First-principles data

As measured, SiO2 (P3221) has a volume of 12.56 Å³/atom (diffraction). Within r2SCAN+U, α-quartz silicon(IV) oxide (space group P3221, no. 154) is found to have an atomic volume of 12.6 A^3/atom.
Mn3B (space group Cmcm) was studied in DFT (r2SCAN), where its atomic volume equals 10.8 A^3/atom.
Sr2La2O5 (space group Cmcm) was studied in DFT (PBEsol), where its atomic volume equals 17.1 A^3/atom.
tetragonal ordered Hg0.8Cd0.2Te0.8Se0.2 (space group I-4, no. 82) was studied in r2SCAN+rVV10, where its atomic volume equals 33.5 A^3/atom.
Within DFT (r2SCAN), rhombohedral Ca3Sc4O9 (calcium scandium oxide) (space group R3, no. 146) is found to have an atomic volume of 12.9 A^3/atom.
orthorhombic KSi2N3 (space group Cmc21, no. 36) was studied in DFT (r2SCAN), where its atomic volume equals 11.2 A^3/atom.
orthorhombic Sr23ScZr4O32 (strontium scandium zirconium oxide) (space group Cmmm, no. 65) was studied in r2SCAN0, where its atomic volume equals 16.9 A^3/atom.
Within r2SCANh, tetragonal ordered Sr3Hf0.125Ti0.875O5 (space group I-4m2, no. 119) is found to have an atomic volume of 15.2 A^3/atom.
orthorhombic Cs2Pt3Se4 (cesium platinum selenide) (space group Fmmm, no. 69) was studied in r2SCAN+rVV10, where its atomic volume equals 28.5 A^3/atom.
inverse spinel CuGa2O4 (space group Imma) was studied in r2SCAN+U, where its atomic volume equals 10.2 A^3/atom.
Within r2SCAN+rVV10, CuHg2AlS4 (space group I-4) is found to have an atomic volume of 21.5 A^3/atom.
Within DFT (r2SCAN), tetragonal FeGaSi (iron gallium silicide) (space group I4mm, no. 107) is found to have an atomic volume of 12.3 A^3/atom.
Zr6Ni7Al16 (space group Fm-3m) was studied in DFT (r2SCAN), where its atomic volume equals 15.0 A^3/atom.
Mn2HfSe6 (space group P-3m1) was studied in r2SCAN+U, where its atomic volume equals 24.1 A^3/atom.
Within DFT (r2SCAN), orthorhombic Sc-Sn compound Sc5Sn4 (space group Pnma, no. 62) is found to have an atomic volume of 23.7 A^3/atom.
Within DFT (r2SCAN), tetragonal Hf-Nb-Sn compound HfNbSn (space group I4/mmm, no. 139) is found to have an atomic volume of 20.9 A^3/atom.
monoclinic TlBrF (space group Pm, no. 6) was studied in HSE06+D3, where its atomic volume equals 25.5 A^3/atom.
Experimentally, MnTa2O6 (Pbcn) has a volume of 11.71 Å³/atom (diffraction). manganotapiolite (manganese(II) tantalate) was studied in r2SCAN+U+rVV10, where its atomic volume equals 11.7 A^3/atom.
rhombohedral La6HfO12 (lanthanum hafnium oxide) (space group R-3, no. 148) was studied in DFT (r2SCAN), where its atomic volume equals 16.3 A^3/atom.
In the lab, CsDyZnSe3 (Cmcm) shows a volume of 29.59 Å³/atom (153 K, diffraction). Within DFT (r2SCAN), CsDyZnSe3 (space group Cmcm) is found to have an atomic volume of 30.5 A^3/atom.
When MgSiP2 (I-42d) is measured, the volume is 20.65 Å³/atom (diffraction). Within DFT (r2SCAN), chalcopyrite magnesium silicon diphosphide (space group I-42d, no. 122) is found to have an atomic volume of 20.8 A^3/atom.
monoclinic AgSb2Te3Cl (space group P21/m, no. 11) was studied in r2SCAN+rVV10, where its atomic volume equals 28.9 A^3/atom.
Within DFT (r2SCAN), tetragonal Al2SeS2 (space group I41md, no. 109) is found to have an atomic volume of 24.6 A^3/atom.
Within r2SCAN+U, Li4Ni3Sn(PO4)4 (space group Pm) is found to have an atomic volume of 10.7 A^3/atom.